We ran PBE on NaCl-type lutetium monosulfide and found that its volume is 19.5 Å³/atom. Experimentally, it has a volume of 19.12 Å³/atom (diffraction).
When Ru3Hf [Pm-3m] is calculated with LDA, the volume is 14.5 Å³/atom.
We ran MEAM (force field) on titanium nitride and found that its volume is 9.5 Å³/atom. Experiment gives it a volume of 9.51 Å³/atom (diffraction).
We ran r²SCAN on L12 Pd3Ti and found that its volume is 14.7 Å³/atom. Measurements on it find a volume of 13.94 Å³/atom (diffraction).
When TiSiC2 [R3m] is calculated with PBEsol, the volume is 11.6 Å³/atom.
When Ni3Sn-type Mg0.75Cd0.25 is calculated with SCAN, the volume is 20.9 Å³/atom.
We ran LDA on indium phosphide (-1% biaxial strain in the (001) plane) and found that its volume is 24.4 Å³/atom. Measurements on unstrained InP (F-43m) find a volume of 25.41 Å³/atom (diffraction).
We ran PET-OMat-S (machine-learned potential) on cubic sodium selenoantimonate (+1% biaxial strain in the (001) plane) and found that its volume is 27.3 Å³/atom. Measurements on unstrained Na3SbSe4 (I-43m) find a volume of 26.38 Å³/atom (diffraction).
When fcc calcium is calculated with r²SCAN, the volume is 43.1 Å³/atom. Experimentally, it has a volume of 43.63 Å³/atom (299 K, diffraction).
When wurtzite GaN [P63mc] is calculated with PBEsol, the volume is 11.4 Å³/atom. In the lab, it shows a volume of 11.52 Å³/atom (diffraction).
When Pt7Sb [Fm-3m] is calculated with vdW-DF2, the volume is 18.4 Å³/atom.
We ran WC on half-Heusler FeTaSb [F-43m] and found that its volume is 17.1 Å³/atom.
When B2NAs [P-4m2] (+1% biaxial strain in the (100) plane) is calculated with GFN1-xTB (tight binding), the volume is 9.7 Å³/atom.
When LiPdIn2 [Fm-3m] is calculated with PET-OMAD-S (machine-learned potential), the volume is 17.3 Å³/atom.
We ran PBE on antifluorite magnesium silicide and found that its volume is 21.5 Å³/atom. Experimentally, it has a volume of 21.22 Å³/atom (diffraction).
We ran PBEsol on Ag [Fm-3m] and found that its volume is 16.6 Å³/atom. When Ag (Fm-3m) is measured, the volume is 17.05 Å³/atom (293 K, diffraction).
When Al3Cu2 [P-3m1] (+2% biaxial strain in the (0001) plane) is calculated with PET-MAD-S 1.6 (machine-learned potential), the volume is 15.1 Å³/atom.
When magnesium oxide (+1% biaxial strain in the (111) plane) is calculated with PBE+D3(BJ), the volume is 9.5 Å³/atom. Measurements on unstrained MgO (Fm-3m) find a volume of 9.34 Å³/atom (diffraction).
When GaYN2 [P-4m2] (+0.75% biaxial strain in the (110) plane) is calculated with PW91, the volume is 15.2 Å³/atom.
We ran SevenNet-0 (machine-learned potential) on antifluorite rubidium sulfide [Fm-3m] and found that its volume is 40.1 Å³/atom. Experimentally, Rb2S (Fm-3m) has a volume of 37.31 Å³/atom (diffraction).
When AlPSe4 [I-4] is calculated with PBEsol, the volume is 25.4 Å³/atom.
We ran PBE on TiAl2 [Cmcm] and found that its volume is 16.2 Å³/atom. Measurements on TiAl2 (Cmmm) find a volume of 16.09 Å³/atom (diffraction).
We ran PBEsol on niobium phosphide [P-6m2] and found that its volume is 15.6 Å³/atom.
We ran LDA on Hg2Pt [P4/mmm] and found that its volume is 21.2 Å³/atom. Experimentally, Hg2Pt (P4/mmm) has a volume of 21.33 Å³/atom (diffraction).